DFT results

Formula  Symmetry  Method  Volume [Å^3/atom]  experimental value
trigonal CsLaGeI$_6$  P312  r2SCAN+rVV10  49.0  -
rhombohedral Pt$_2$AlSn$_4$  R$\bar{3}$m  r²SCAN  21.9  -
trigonal KPbCrCl$_6$  P312  r2SCAN+U+rVV10  29.1  -
cubic Rb$_3$Tm$_2$Cu$_4$Br$_{13}$  Pn$\bar{3}$  r2SCAN+rVV10  29.3  volume = 30.37 Å³/atom (diffraction)
rhombohedral Rb$_3$TlPu$_3$Se$_8$  R$\bar{3}$m  r2SCAN+rVV10  32.7  -
tetragonal La$_3$Pd$_{12}$Ga  P4/mmm  r²SCAN  17.6  -
SrGeBi  Cmcm  r2SCAN+rVV10  29.7  -
CuAuIn2Te4  I-42m  r2SCAN+rVV10  31.2  -
orthorhombic Cu$_3$I$_2$Cl  Imm2  r2SCAN+rVV10  23.9  -
monoclinic YbBO$_2$(OH)  P2$_1$/c  r²SCAN  10.7  -
tetragonal Sr$_2$Pd$_4$ZnSi$_3$  P$\bar{4}$m2  r²SCAN  18.7  -
orthorhombic LaCu$_2$GeN  Cmcm  r²SCAN  15.5  -